At the optB86b-vdW level, cubic Laves phase Al2La shows an elastic constant C33 of 144 GPa, an elastic constant C44 of 41.6 GPa and an elastic constant C66 of 41.6 GPa.
According to LAK, hexagonal CW has an elastic constant C33 of 1003 GPa, an elastic constant C44 of 311 GPa and an elastic constant C66 of 256 GPa. In experiments on CW (P-6m2), the C33 is 972 GPa (single crystal, ultrasonic pulse-echo) and the C44 is 328 GPa (single crystal).
According to revPBE, Si has an elastic constant C33 of 150 GPa, an elastic constant C44 of 73.7 GPa and an elastic constant C66 of 73.7 GPa. In the lab, Si (Fd-3m) shows a C33 of 166.1 GPa (single crystal, sample axes, axes 1 and 2 not cube axes, laser ultrasonics group velocity) and a C44 of 79.57 GPa (single crystal, 298 K).
According to HSEsol, matlockite-type BrFPb has an elastic constant C33 of 42.8 GPa, an elastic constant C44 of 22.0 GPa and an elastic constant C66 of 32.9 GPa.
At the DFT (r2SCAN) level, wurtzite CuH shows an elastic constant C33 of 167 GPa, an elastic constant C44 of 37.3 GPa and an elastic constant C66 of 36.1 GPa.
At the DFT-PBEsol level, antifluorite Be2B (Fm-3m) shows an elastic constant C33 of 266 GPa, an elastic constant C44 of 136 GPa and an elastic constant C66 of 136 GPa.
According to MS2, orthorhombic BeN2Si (Pna21) has an elastic constant C33 of 544 GPa, an elastic constant C44 of 164 GPa and an elastic constant C66 of 192 GPa.
At the vdW-DF-cx level, W (Im-3m) shows an elastic constant C33 of 549 GPa, an elastic constant C44 of 151 GPa and an elastic constant C66 of 151 GPa. In experiments on it, the C44 is 151.4 GPa (single crystal).
According to AM05, NaCl-type CsH has an elastic constant C33 of 20.4 GPa, an elastic constant C44 of 5.8 GPa and an elastic constant C66 of 5.8 GPa.
According to r2SCAN+D3, beta-GaS has an elastic constant C33 of 37.0 GPa, an elastic constant C44 of 9.7 GPa and an elastic constant C66 of 45.8 GPa. Experiment gives it a C33 of 36.4 GPa (β, neutron scattering), a C44 of 8 GPa and a C66 of 44.3 GPa (Brillouin scattering by Polian et al.).
At the HSE06+D3 level, GdFe3(BO3)4 (R32) shows an elastic constant C33 of 221 GPa, an elastic constant C44 of 51.7 GPa and an elastic constant C66 of 76.4 GPa.
According to HSEsol, zincblende ClCu has an elastic constant C33 of 64.6 GPa, an elastic constant C44 of 17.3 GPa and an elastic constant C66 of 17.3 GPa. Experimentally, ClCu (F-43m) has a C44 of 13.6 GPa (nantokite).